According to r2SCAN, Mg₂Ti₃O₈ [P6₃mc, No. 186] has a mean electronic permittivity of 4.59.

Measurements on BaTiO3 (tetragonal perovskite, P4mm) find an electronic permittivity of 5.3 (single crystal, ellipsometry). According to r2SCAN, orthorhombic perovskite barium titanium oxide has a mean electronic permittivity of 5.30, a mean polar phonon of 72 meV and a mean phonon of 40 meV.

At the r²SCAN+rVV10 and r²SCAN level, CsLi₂(NH₂)₃ [Cmcm, No. 63] shows a mean electronic permittivity of 2.78.

At the r²SCAN+rVV10 and r²SCAN level, ordered CdTe₀.₅Se₀.₅ [P3m1, No. 156] shows a mean electronic permittivity of 7.01.

According to r2SCAN, Ag₂AsOF₅ [Imm2, No. 44] has a mean electronic permittivity of 2.37.

At the r2SCAN level, TaMnCoAl [F-43m, No. 216] shows a mean electronic permittivity of 31.48.

At the r2SCAN level, chalcopyrite MgSiAs2 [I-42d] shows a mean electronic permittivity of 8.70, a mean static permittivity of 10.8, a mean polar phonon of 44 meV and a mean phonon of 28 meV.

According to r2SCAN, HgCd3Te4 [P-43m] has a mean electronic permittivity of 8.80, a mean static permittivity of 13.1, a mean polar phonon of 15 meV and a mean phonon of 12 meV.

According to r2SCAN, Y3Cu3Sb4 [I-43d] has a mean electronic permittivity of 22.57.

According to r²SCAN+rVV10 and r²SCAN, Hg2SnSe4 [I-4] has a mean electronic permittivity of 9.52.

According to r2SCAN, Na3LaNd2Te6 [C2/m] has a mean electronic permittivity of 6.70, a mean static permittivity of 14.8, a mean polar phonon of 21 meV and a mean phonon of 13 meV.

At the r2SCAN level, Ba₂BiO₄ [C2, No. 5] shows a mean electronic permittivity of 7.20.

At the r2SCAN level, Zr₂Pd₂InBi [I-42d, No. 122] shows a mean electronic permittivity of 20.88.

At the r2SCAN level, beta-TaON [P21/c] shows a mean electronic permittivity of 7.90, a mean static permittivity of 24.7, a mean polar phonon of 86 meV and a mean phonon of 52 meV.

According to r²SCAN+rVV10 and r²SCAN, CuInSnSe₄ [I-4, No. 82] has a mean electronic permittivity of 9.21.

At the r2SCAN level, Sc₃VO₇ [C222₁, No. 20] shows a mean electronic permittivity of 5.80.

At the r²SCAN+rVV10 and r²SCAN level, Ga4SnSb2Se [I-42m] shows a mean electronic permittivity of 15.45.

At the r2SCAN level, Ba2Sr3CaMg2Si4O16 [P3m1] shows a mean electronic permittivity of 3.15.

According to r²SCAN+rVV10 and r²SCAN, Ag2HgSiTe3Se [Cm] has a mean electronic permittivity of 10.43.

At the r²SCAN+rVV10 and r²SCAN level, diindium pentatelluride(I) shows a mean electronic permittivity of 11.93.

According to r2SCAN, orthorhombic distrontium silicate has a mean electronic permittivity of 3.10.

According to r2SCAN, cubic struvite analogue CsMgAsO₄·6H₂O has a mean electronic permittivity of 2.30.

When BaSnO3 (Pm-3m) is measured, the electronic permittivity is 4.3 (cubic perovskite, single crystal, 300 K, spectroscopic ellipsometry) and the static permittivity is 20 (perovskite, ceramic, 293 K, at 1 MHz). According to r2SCAN, cubic barium metastannate [Pm-3m, No. 221] has a mean electronic permittivity of 4.30, a mean static permittivity of 18.5, a mean polar phonon of 58 meV and a mean phonon of 36 meV.

According to r²SCAN+rVV10 and r²SCAN, Sr₂GeS₄ [P2₁/m, No. 11] has a mean electronic permittivity of 4.63.